Calculated properties

* Ag3Te6BrCl2 [P1], at 3 GPa: hybrid DFT (HSE06) calculated band gap 0.0 eV
* CaAt2 [P-3m1]: CAM-B3LYP calculated band gap 6.6 eV
* BiTlF6 [No. 225], +2.4% uniaxial strain along [001]: hybrid DFT (HSE06) calculated band gap 3.4 eV
* BiSbOS2 [No. 36]: WC me* 0.35 m_0
* VB [Pnma]: DFT (r2SCAN) average volume per atom 9 Å³ per atom [experiment: VB (Cmcm): volume = 9.16 Å³/atom (295 K, diffraction)]
* C10H7F2N3O [No. 2]: HSE06+D3 (remark: doubtful) hole conductivity effective mass (directional harmonic mean) 2.394 m_0
* TaMoNiAl [No. 216]: DFT (r2SCAN) C44 79.62 GPa, VRH Poisson's ratio 0.322, longitudinal sound speed in the polycrystalline material 5.429 km s⁻¹, speed of sound (shear waves, polycrystal) 2.780 km s⁻¹, elastic-constant Debye temperature TD 378.6 K
* ZrSeS [No. 115], +1% uniaxial strain along [100], other dimensions held: DFT (r2SCAN) calculated band gap 0.4 eV [experiment: unstrained ZrSeS (alloy, P-3m1): band gap = 1.32 eV (optical absorption)]
* Cd5Zn2Se2Te5 [No. 160]: DFT (r2SCAN) me* 0.11 m_0
* LaCuGa3 [I4mm], +2% uniaxial strain along [110]: WC average volume per atom 19 Å³ per atom [experiment: unstrained LaCuGa3 (I4mm): volume = 19.17 Å³/atom (293 K, diffraction)]
* BaIn [I4/mmm]: DFT (r2SCAN) calculated band gap 0.0 eV
* AuBi [P63/mmc]: hybrid DFT (HSE06) electronic density of states near the Fermi level (within about 0.2 eV) 0.385 states/eV per atom
* ScAuTe2 [No. 166]: PET-OMat-S (machine-learned potential) formation energy from the elements -0.6 eV atom⁻¹
* InGa3Al4N2Sb6 [No. 8]: DFT (r2SCAN) density ρ 4.702 g cm⁻³, mean nearest-neighbour distance 2.400 Å, cell length a 26.52 Å, unit-cell edge length b 4.245 Å, lattice parameter c 7.580 Å, β angle of the conventional unit cell 99.85 degrees
* TaW2S4Se2 [No. 156]: HSE03 calculated band gap 0.0 eV
* La3B2C2As2 [No. 12]: MACE-MPA-0 (machine-learned potential) (remark: without LO-TO splitting) highest-frequency Γ mode without LO–TO splitting 1339 cm-1
* Co2Ni2Cu [No. 160]: r2SCAN-L net magnetic moment μ 0.9 μB/atom
* KReBr6 [R-3], -3% biaxial strain in the (0001) plane: DFT-PBEsol average volume per atom 31 Å³ per atom
* La2AlLuO6 [No. 6]: DFT-PBEsol cell length a 5.849 Å, unit-cell edge length b 3.843 Å, lattice parameter c 7.714 Å, density ρ 5.887 g cm⁻³, mean nearest-neighbour distance 2.019 Å, β angle of the conventional unit cell 110.5 degrees
* MnPdN2 [No. 122], -1.2% uniaxial strain along [100]: DFT (r2SCAN) electronic density of states near the Fermi level (within about 0.2 eV) 0.743 states/eV per atom, total energy per atom referenced to zero strain -0.281 meV per atom, uniaxial stress σ (positive in tension) -0.479 GPa
* NiCu7 [No. 139]: GFN1-xTB (tight binding) lowest zone-center optical phonon frequency (negative if imaginary) 72.06 cm-1
* Mn2CoInN [No. 123]: SCAN calculated band gap 0.0 eV
* Ge5Si8C [No. 160]: DFT (LDA) calculated band gap 0.0 eV
* Ni3Al [No. 65]: rSCAN (remark: doubtful: it includes the strain energy of another functional's geometry) energy relative to the Pm-3m phase 85.66 meV per atom